Calculated properties

According to r2SCAN+rVV10, MgGeO<sub>2</sub> (P6<sub>3</sub>mc, No. 186) has an electron band mass of 0.55 mₑ.

According to BLYP, MoAu<sub>5</sub> (Cmmm, No. 65) (remark: not the ground state) has a density of states within about 0.2 eV of the Fermi energy of 0.771 states/eV per atom, a spin polarization P close to the Fermi level of -15.19 % and a largest atomic spin magnetic moment of 1.653 Bohr magnetons.

According to GGA-PBEsol, wurtzite GaN (P63mc) (+1% biaxial strain in the (10-10) plane) (remark: without LO-TO splitting) has a highest optical phonon frequency at Γ of 663 cm⁻¹. Experimentally, unstrained GaN (P63mc) has a highest zone-centre phonon of 692 cm⁻¹ (300 K, inelastic x-ray scattering).

At the GAM level, Si2Ge3C (Cm) shows a density of states within about 0.2 eV of the Fermi energy of 0.070 states/eV per atom.

According to CHGNet 0.3.0 (machine-learned potential), Rb<sub>2</sub>VCl<sub>3</sub>F (Immm, No. 71) (+1.6% uniaxial strain along [001]) (remark: not the ground state) has a volume per atom of 27 Å3/atom.

At the PET-OMat-S (machine-learned potential) level, ordered Hf<sub>0.5</sub>Zr<sub>0.5</sub>N (P6<sub>3</sub>/mmc, No. 194) shows a formation energy of -1.8 eV/atom.

At the PET-OMat-S (machine-learned potential) level, Sc4Al3 (P6/mmm) shows a volume per atom of 20 Å3/atom.

According to GGA-PBEsol, RbAgGaF<sub>6</sub> (C2, No. 5) has a volume per atom of 18 Å3/atom.